DFT results

Calculations on LiBe2AlO4 (space group P3m1) with r²SCAN yield an E_form of -2.95 eV/atom. With r²SCAN, we obtain for Ni2Pd3 (space group I4/mmm) a maximum local magnetic moment of 1.06 Bohr magnetons, a net magnetization of 0.49 T, a magnitude of the spin polarisation of the Fermi-level density of states of 67 % and an energy of the lowest non-ferromagnetic order relative to the ferromagnetic state of 8.3 meV per magnetic atom. Measurements on Ag2S (P21/c) find a cohesive energy of 3.03 eV per atom (heats of formation). Measurements on Ag2S (acanthite, III, monoclinic, P21/c) find a density of 7.248 g/cm³ (298 K, X-ray density). Calculations on disilver sulfide (space group Cmcm) (spin-unpolarized) with r2SCAN+rVV10 yield a density of 7.09 g cm⁻³ and a cohesive energy of the solid of 3.25 eV/atom. With r²SCAN, we obtain for SrCuO (space group Cmcm) an E_form of -1.87 eV/atom. With r²SCAN, we obtain for LaBiFe2O6 (space group R3) an E_form of -2.12 eV/atom. With r2SCAN+U+rVV10, we obtain for Mn2Sn2O5 (space group P2_1/c) a maximum local magnetic moment of 4.08 Bohr magnetons, a net magnetization of 0.00 T and an energy of the lowest non-ferromagnetic order relative to the ferromagnetic state of -28 meV per magnetic atom. Calculations on Bi4O5S (space group C2/c) with r2SCAN+rVV10 yield a magnetic moment per atom of 0.00 μB per atom. Calculations on CuCdO2 (space group P4/mmm) with r2SCAN+U yield a shear modulus G of 47 GPa and a modulus of elasticity of 128 GPa. With r²SCAN, we obtain for ScAl3C3 (space group Pbca) an E_form of -0.49 eV/atom. Calculations on TiTaB2N (space group P3m1) with GGA-PBEsol yield a mean atomic volume of 9.3 Å3/atom. Calculations on Y2Co3 (space group Cmce) with r²SCAN yield a mean atomic volume of 17.9 Å3/atom. Calculations on the (010) surface plane of Cr3Ta7O19 (space group Pm) with r²SCAN yield a surface energy γ of 1.48 J/m^2. Calculations on Co3NiIn6 (space group Cm) with r²SCAN yield a mean atomic volume of 18.0 Å3/atom. Calculations on V3Se5 (space group C2/m) with r2SCAN+rVV10 yield an E_form of -0.96 eV/atom. Calculations on AgBI4 (space group I-4) with the RPA on the volume (on r2SCAN's orbitals) yield a volume in the random-phase approximation of 35.12 Å3/atom. Calculations on SiAs2S5 (space group P2/c) with r2SCAN+rVV10 yield a density of 2.68 g cm⁻³ and a cohesive energy of the solid of 3.63 eV/atom. Calculations on Mn2TiTe4 (space group Cmmm) with r²SCAN yield an E_form of -0.62 eV/atom. With derived from diffusion Monte Carlo on cohesion (with LDA's fixed nodes) and from the RPA on formation and cohesion (on r2SCAN's orbitals), we obtain for arsenic(V) fluoride (space group P6_3/mmc) a cohesive energy missed by the RPA of 0.20 eV/atom. Calculations on NiTeO3 (space group Pnma) with r²SCAN yield a shear modulus G of 67 GPa and a modulus of elasticity of 169 GPa. With r2SCAN+rVV10, we obtain for ordered Sn0.5Ge0.5Se (space group Pmc2_1) a mean atomic volume of 25.3 Å3/atom. With r²SCAN, we obtain for Sc2TiAl (space group P4/mmm) (remark: the magnetic order is undecided) a maximum local magnetic moment of 1.35 Bohr magnetons, a net magnetization of 0.36 T, a magnitude of the spin polarisation of the Fermi-level density of states of 15 % and an energy of the lowest non-ferromagnetic order relative to the ferromagnetic state of 2 meV per magnetic atom. Calculations on Sc2MnCo5B2 (space group P4/mbm) with r²SCAN yield an E_form of -0.41 eV/atom. As measured, InS (Pnnm) has a volume of 23.29 Å³/atom (diffraction). With r2SCAN+rVV10, we obtain for indium(II) sulfide (space group P6_3/mmc) a mean atomic volume of 26.4 Å3/atom. With r²SCAN, we obtain for the (111) surface plane of Mg5Cu2As4 (space group P-4m2) a surface energy γ of 0.60 J/m^2.